DFT results

1. Co5NiS8 (F-43m, cubic): r2SCAN electronic DOS in a window of about ±0.4 eV centered on the Fermi energy 0.598 states/eV per atom
2. Y3Cu7Zn2 (C2/m, monoclinic), Ta_Y defect (16-fold site), 1/9 substitution: PBEsol electronic DOS in a window of about ±0.4 eV centered on the Fermi energy 0.631 states/eV per atom
3. Nb2AlSb3 (P-4m2, tetragonal): AM05 electronic DOS in a window of about ±0.4 eV centered on the Fermi energy 0.299 states/eV per atom
4. ScTiIrCo (F-43m, cubic): r2SCAN electronic DOS in a window of about ±0.4 eV centered on the Fermi energy 0.420 states/eV per atom, spin polarization P close to the Fermi level 57.51 %, maximum local spin moment 1.519 μ_B
5. La8Ge5Bi (I-4, tetragonal), neutral v_La defect (10-fold site), 28-atom simulation cell: r2SCAN (remark: doubtful: the average over energy may be far from the value at the Fermi level itself, and can even change the other way) electronic DOS in a window of about ±0.4 eV centered on the Fermi energy 0.495 states/eV per atom
6. Y2GeCl2, neutral Y vacancy in a sheet, 45-atom cell: PBEsol electronic DOS in a window of about ±0.4 eV centered on the Fermi energy 0.253 states/eV per atom
7. AgCuZn2 (I-4m2, tetragonal): HSE06 electronic DOS in a window of about ±0.4 eV centered on the Fermi energy 0.176 states/eV per atom
8. Zr6CuGa2 (P-62m, hexagonal): PBEsol electronic DOS in a window of about ±0.4 eV centered on the Fermi energy 1.108 states/eV per atom
9. BaMg2Zn2Ge2 (R-3m, rhombohedral): HSE06 electronic DOS in a window of about ±0.4 eV centered on the Fermi energy 0.194 states/eV per atom
10. NiCu8Ga6 (R-3, rhombohedral): PBEsol electronic DOS in a window of about ±0.4 eV centered on the Fermi energy 0.316 states/eV per atom
11. Hf2Zn3In (Fmmm, orthorhombic), neutral v_Zn defect (next to 6 Hf, 1 In and 4 Zn), 36-atom simulation cell: HSE06 electronic DOS in a window of about ±0.4 eV centered on the Fermi energy 0.398 states/eV per atom
12. Hf6O (P-31m, trigonal), neutral v_O defect, 28-atom simulation cell: r2SCAN electronic DOS in a window of about ±0.4 eV centered on the Fermi energy 0.621 states/eV per atom
13. Ti4Ir3 (P6_3/m, hexagonal): BEEF-vdW electronic DOS in a window of about ±0.4 eV centered on the Fermi energy 0.705 states/eV per atom
14. Hf4Zr2CN5 (C2/m), P substituting for N (site 2 of 3), 1 in 15: HSE06 electronic DOS in a window of about ±0.4 eV centered on the Fermi energy 0.244 states/eV per atom
15. ErIr2Si2 (I4/mmm, tetragonal): TASK electronic DOS in a window of about ±0.4 eV centered on the Fermi energy 0.686 states/eV per atom, spin polarization P close to the Fermi level -62.90 %, maximum local spin moment 2.686 μ_B; vs lab value: ordered moment 8.76 μB (for Er, neutron diffraction and Mössbauer study)
16. Sr2Cu2Zn (C2/m, monoclinic): r2SCAN electronic DOS in a window of about ±0.4 eV centered on the Fermi energy 0.499 states/eV per atom